Simulation summary

EAM (force field) predicts that tetragonal Pd2AuCu3 (P4/mmm, tetragonal) has a c11 of 121.8 GPa, a c12 of 145.0 GPa, a c13 of 130.2 GPa, a c33 of 165.1 GPa and a c44 of 69.07 GPa. OFR2 gives trigonal ScGa4AlSb6 (P3m1, trigonal) a calculated Eg (direct) of 0.617 eV. TM gives tetragonal Y2Si (I4/mcm, tetragonal) (remark: doubtful: it includes the strain energy of another functional's geometry) a formation energy of -0.60 eV atom⁻¹. DFT-PBEsol gives orthorhombic Ba2MgBi2 (Cmc2_1, orthorhombic) an incompressibility of 29 GPa. DFT-HSE06 predicts that tetragonal LaPdZnGe2 (I-4m2, tetragonal) ((110) biaxial strain, ε = +1%) (remark: without LO-TO splitting) has a highest phonon wavenumber at q = 0 (without LO–TO splitting) of 224 1/cm. DFT-PBEsol gives Sn2SiGe2 (R3m) a DOS near EF (about ±0.4 eV) of 0.084 states/eV per atom, a maximum phonon frequency at Γ (simulation cell) of 369.4 1/cm and a Sn2Si3–Sn2Ge3 mixing energy (R3m endmembers as reference) of 2.361 meV atom⁻¹. r2SCAN+D3(BJ)-ATM gives tetragonal LaLuV2O8 (I-4m2, tetragonal) a static dielectric constant of 12.4. BLYP predicts that monoclinic sodium orthotantalate (C2/m, monoclinic) (remark: doubtful) has an effective mass of electrons of 1.07 mₑ. AM05 gives orthorhombic Li2PbGeSe2S2 (Fmm2, orthorhombic) a calculated electronic band gap of 1.83 eV. optPBE-vdW gives monoclinic Ga2Te2BrI (Cm, monoclinic) (remark: without LO-TO splitting) a highest phonon wavenumber at q = 0 (without LO–TO splitting) of 264 1/cm. PET-MAD-S 1.6 (machine-learned potential) gives PbCdSTe (Cm) (on the lattice of PbGeSTe) (remark: without LO-TO splitting) a highest phonon wavenumber at q = 0 (without LO–TO splitting) of 265 1/cm. HSEsol gives RuRh4Ga5 (P4/mmm) an average volume per atom of 13.1 A^3/atom. SevenNet-l3i5 (machine-learned potential) predicts that orthorhombic V4NiPd (Cmmm, orthorhombic) ((001) biaxial strain, ε = +1.5%) has an average volume per atom of 13.4 A^3/atom. DFT-HSE06 gives orthorhombic Ge2N2O (Imm2, orthorhombic) ((001) biaxial strain, ε = -0.8%) a calculated Eg (direct) of 4.789 eV. DFT-r2SCAN gives orthorhombic BeMg3Se2Te2 (Pmm2, orthorhombic) a formation energy of -1.05 eV atom⁻¹. LAK gives tetragonal TaIrRhZn (I-4m2, tetragonal) (uniaxial [001] strain of +0.75%) a DOS near EF (about ±0.2 eV) of 0.271 states/eV per atom, a ⟨vF⟩ of 7.477 10⁵ m/s, an energy relative to the unstrained structure of 0.508 meV atom⁻¹ and a uniaxial tensile stress (negative in compression) of 1.369 GPa. DFT-HSE06 gives trigonal MgCd3SeTe3 (P3m1, trigonal) an average volume per atom of 33.3 A^3/atom. In experiments on Gd2Si2O7 (P-1) at ambient pressure, the volume is 12.29 Å³/atom (diffraction). BEEF-vdW predicts that monoclinic gadolinium pyrosilicate (C2/m, monoclinic) (pressurized to 5 GPa) has an average volume per atom of 13.4 A^3/atom. DFT-r2SCAN predicts that rhombohedral LaCuS2 (R-3m, rhombohedral) has a formation energy of -1.56 eV atom⁻¹. DFT (LDA) gives tetragonal Ag2HgGeTe4 (I-4, tetragonal) (biaxially strained by +1.5% in the (001) plane, cell otherwise fixed) an energy relative to the unstrained structure of 4.383 meV atom⁻¹ and a mean in-plane stress σ∥ (positive = tensile) of 1.545 GPa. DFT-r2SCAN predicts that orthorhombic Fr2LiTl3Cl6 (Amm2, orthorhombic) has a lowest zone-centre optic mode frequency (negative when imaginary) of -190.7 1/cm, a relative permittivity εr (electronic contribution, averaged over directions) of 3.008 and a n_avg (long-wavelength limit, mean over directions) of 1.734. AFQMC predicts that monoclinic SrMg3SnN4 (Cm, monoclinic) has a cohesive energy of 3.994 eV atom⁻¹. GFN1-xTB (tight binding) gives orthorhombic SiSn (Amm2, orthorhombic) a lowest zone-centre optic mode frequency (negative when imaginary) of -32.43 1/cm. DFT-r2SCAN gives orthorhombic Nb4CN (Cmmm, orthorhombic) a lowest zone-centre optic mode frequency (negative when imaginary) of -69.13 1/cm. DFT-r2SCAN gives trigonal Sr2CaS3 (P-3m1, trigonal) a calculated electronic band gap of 2.85 eV. DFT-r2SCAN predicts that ScAl2BN4 (Pm) has a density of 3.363 g/cm3, a mean nearest-neighbour distance of 1.752 Å, a lattice parameter a of 4.868 Å, a b of 3.126 Å, a lattice constant c of 5.379 Å and a lattice angle β of the conventional cell of 90.23 °. MACE-MPA-0 (machine-learned potential) gives monoclinic ZrTi3Si4 (Cm, monoclinic) (uniaxial ε_[100] = +2%, ε⊥ = 0) a lowest zone-centre optic mode frequency (negative when imaginary) of 128.1 1/cm. DD-r2SCANH predicts that TiSi3C4 (P-4m2) (at 16 GPa) has a calculated Eg (direct) of 2.200 eV. DFT-r2SCAN predicts that tetragonal LiBaSb (P4/nmm, tetragonal) (remark: doubtful) has an effective mass of electrons of 0.58 mₑ. DFT-HSE06 predicts that rhombohedral Ga3Al4P6As (R3m, rhombohedral) has a calculated Eg (direct) of 2.356 eV and a directional harmonic mean hole mass ⟨1/mh*⟩⁻¹ of 0.294 mₑ. DFT-HSE06 gives cubic LiNbOsSn (F-43m, cubic) a lattice parameter a of 6.301 Å, a density of 10.86 g/cm3, a mean nearest-neighbour distance of 2.728 Å and an average bond length from Os to its 8 closest atoms of 2.728 Å. DFT-HSE06 gives Ge4RuP4 (P1) (-3% biaxial strain in the (001) plane) (remark: without LO-TO splitting) a highest phonon wavenumber at q = 0 (without LO–TO splitting) of 449 1/cm.